[HSE06] Ni4GeSi (space group P4mm): calculated E_gap = 0.00 eV
[r²SCAN+rVV10] monoclinic Al2 Na2 S3 Te1 (space group C2): calculated E_gap = 3.71 eV
[r²SCAN] tetragonal Al2 Ho3 (space group P4_2/mnm) (remark: 4f levels left out): calculated E_gap = 0.00 eV
[HSE06] Li2SrTa2O7 (space group Cmcm): calculated E_gap = 3.86 eV [observed: optical gap = 3.9 eV (roughly, at an unstated temperature, by diffuse reflectance, on a powder)]
[HSE06] CsHgNiF6 (space group Imma): calculated E_gap = 3.32 eV
[r²SCAN] monoclinic Hf6 O13 Rb2 (space group C2/m): calculated E_gap = 5.17 eV
[r²SCAN] rhombohedral Ge1 Ir3 Mg2 (space group R-3m): calculated E_gap = 0.00 eV
[HSE06] rhombohedral Cu3 Dy1 S3 (space group R-3) (remark: 4f levels left out): calculated E_gap = 2.19 eV [observed: Cu3 Dy1 S3 (trigonal, P-3): band gap = 1.6 eV (conductivity)]
[r²SCAN] Na2RhF6 (space group P42/mnm): calculated E_gap = 0.53 eV
[r²SCAN+rVV10] orthorhombic Al4 Sn1 Te7 (space group Pmn2_1): calculated E_gap = 1.77 eV
[HSE06] monoclinic Au2 Bi2 Pt1 Sn2 (space group C2/m): calculated E_gap = 0.00 eV
[r²SCAN] Ta4Nb5Pd2 (space group P-1): calculated E_gap = 0.00 eV
[r²SCAN+rVV10] Pa2GeS6 (space group Pnnm): calculated E_gap = 1.14 eV
[HSE06] tetragonal N1 Rh1 Sr1 (space group P4_2/mmc): calculated E_gap = 0.00 eV
[r²SCAN] Sc6AgTe2 (space group Pnma): calculated E_gap = 0.00 eV
[HSE06] trigonal F6 Tc1 Tl2 (space group P-3m1): calculated E_gap = 4.26 eV
[r²SCAN] tetragonal As1 Ba1 Ge1 Rh2 (space group I4mm): calculated E_gap = 0.00 eV
[HSE06] triclinic C11H9ClN4O4 (space group P-1): calculated E_gap = 3.31 eV
[HSE06] MgMn5Ti(PO4)6 (space group P1): calculated E_gap = 1.63 eV
[HSE06] monoclinic Br4 Ga2 Sr1 (space group C2/m): calculated E_gap = 3.09 eV
[HSE06] C13H9N2O3ReS (space group P-1): calculated E_gap = 2.46 eV
[HSE06] orthorhombic As3 Bi1 (space group Pmm2): calculated E_gap = 0.00 eV
[HSE06] K4NaF6 (space group R-3c): calculated E_gap = 0.00 eV
[HSE06] rhombohedral In1 P2 S6 (space group R3): calculated E_gap = 0.00 eV